{"compound": "aluminum nitride (AlN)", "space_group": "P42/mnm", "system": "(110)-oriented surface, 9.4 Å thick film", "method": "HSE06", "theoretical smallest direct gap [eV]": 3.602, "observed": "AlN (F-43m): smallest direct gap = 5.93 eV (film, spectroscopic ellipsometry)"}
{"compound": "Sn3Ru2Ti3", "space_group": "P-62m", "system": "neutral Sn antisite on the Ru site (Sn_Ru), periodic cell with 24 atoms", "method": "PBEsol", "electronic density of states near the Fermi level (within about 0.4 eV) [states/eV per atom]": 0.664}
{"compound": "Ba4PBiO", "space_group": "I4mm", "system": "neutral Bi antisite on the P site (Bi_P), 35-atom host supercell, chemical potentials taken from the elemental phases", "method": "mBEEF", "remark": "doubtful: it includes the strain energy of another functional's geometry", "formation energy [eV]": 0.31}
{"compound": "Pd6ZrSc", "space_group": "P4/mmm", "system": "neutral Zr antisite on the Pd site (Zr_Pd) (next to 8 Pd and 4 Sc), 32-atom host supercell, chemical potentials taken from the elemental phases", "method": "PBEsol", "remark": "doubtful", "formation energy [eV]": 1.60}
{"compound": "Bi2Ca2O7", "space_group": "Imma", "system": "Bi-site Ge (Ge_Bi) (site 2 of 2), substituted fraction x = 1/8", "method": "r2SCAN+rVV10", "remark": "doubtful: it includes the strain energy of another functional's geometry", "substitution energy E_sub [eV]": -1.37}
{"compound": "Al4Ni", "space_group": "I4/mmm", "method": "PBEsol", "electronic density of states near the Fermi level (within about 0.2 eV) [states/eV per atom]": 0.334}
{"compound": "Mn2La3N5 (100)", "space_group": "Immm", "system": "7.2 Å thick film", "method": "HSE06", "remark": "not the ground state; doubtful: it includes the strain energy of another functional's geometry", "specific surface energy [J m-2]": 1.34}
{"compound": "Al2GaP3 (10-10)", "space_group": "P31m", "system": "17.3 Å thick film", "method": "PBEsol+D3", "CBM depth below vacuum [eV]": 3.94}
{"compound": "NbTaSrBaO6", "space_group": "F-43m", "method": "r²SCAN", "remark": "doubtful: two programs disagree under PBEsol", "R at 589 nm [%]": 28.91, "refractive index at 589 nm": 0.456, "optical constant k at λ = 589 nm": 0.667, "optical constant k at λ = 193 nm": 1.074}
{"compound": "MgCa4Te3S2", "space_group": "Imm2", "method": "PBEsol", "formation energy from the elements [eV/atom]": -1.64}
{"compound": "YAuO", "space_group": "P4/nmm", "system": "(100) surface, 5.7 Å film", "method": "SG4", "CBM depth below vacuum [eV]": 2.91}
{"compound": "Mo6V (0001)", "space_group": "R-3m", "system": "12.6 Å thick film", "method": "SCAN+rVV10", "electronic density of states near the Fermi level (within about 0.2 eV) [states/eV per atom]": 0.802}
{"compound": "Mo3TiSe8", "space_group": "P-6m2", "method": "HSE03", "electronic density of states near the Fermi level (within about 0.4 eV) [states/eV per atom]": 0.105}
{"compound": "Pd3PtTe8", "space_group": "C2/m", "system": "neutral Pt antisite on the Pd site (Pt_Pd) (site 1 of 2), 36-atom host supercell, chemical potentials taken from the elemental phases", "method": "PBEsol", "formation energy [eV]": -0.12}
{"compound": "cesium manganese trichloride (CsMnCl3)", "space_group": "Pm-3m", "system": "neutral Cs monovacancy (V_Cs), periodic cell with 40 atoms", "method": "LDA", "remark": "doubtful", "total spin moment m_s of the cell [Bohr magnetons]": 0.000, "maximum spin magnetic moment on a single atom [Bohr magnetons]": 4.061}
{"compound": "GaCoRhFe (110)", "space_group": "F-43m", "system": "8.2 Å thick film", "method": "PBEsol", "vacuum work function [eV]": 4.84}